PBE0@PBE predicts that a 2D slab of monoclinic MoS₇TeW₃ (space group Cm, no. 8) (1 layer thick) (remark: doubtful) has an electron affinity of 2.98 eV.
HSE06@PBE predicts that tetragonal AgGaS₂(110) (6.1 Å slab) has an electron affinity of 3.87 eV.
HSE06@PBE predicts that orthorhombic indium selenide InSe(001) (space group Pnnm, no. 58) (10.3 Å slab) has an electron affinity of 4.66 eV. When InSe (layered, R3m) is measured, the electron affinity is 4.45 eV (few layers).
PBEsol+D3 predicts that orthorhombic cadmium mercury telluride CdHgTe₂(100) (space group Pmn2₁, no. 31) (4.6 Å slab) has an electron affinity of 3.09 eV.
PBE+D3 predicts that a 2D slab of aluminum gallium selenide Al₅GaSe₆ (remark: doubtful) has an electron affinity of 3.55 eV.
DFT-LDA predicts that orthorhombic HfO₄Si(010) (space group Cmmm, no. 65) (9.7 Å slab) has an electron affinity of 6.11 eV.
DFT (PBE) predicts that tetragonal C₂GeSi(110) (space group I4̄2d, no. 122) (11.1 Å film with H-terminated surfaces) has an electron affinity of 2.74 eV.
r2SCAN meta-GGA predicts that the (110) surface of zinc-blende GaP (space group F-43m) (17.3 Å film) has an electron affinity of 4.24 eV. In experiments on it, the electron affinity is 3.74 eV ((110) face, photoemission ionisation energy less the band gap).
DFT (PBEsol) predicts that TlSe-type InTe₂Tl(101) (8.1 Å slab) (remark: doubtful: the cells may differ in a second way, such as a distortion that only some of them made, so their differences needn't come from the stated change) has an electron affinity of 3.55 eV.
DFT (PBE) gives the (100) surface of SrCaTi2O6 (space group I-42m) (8.2 Å film) an electron affinity of 3.64 eV.
r²SCAN+D3(BJ) gives a 2D slab of Janus SSeSn (space group P3m1, no. 156) (3 monolayers) (remark: doubtful) an electron affinity of 5.06 eV.
HSE06@PBE predicts that a film, in (0001) orientation, of O₂Si (approximately 7 Å thick, with Se on the outermost O sites) has an electron affinity of 3.63 eV.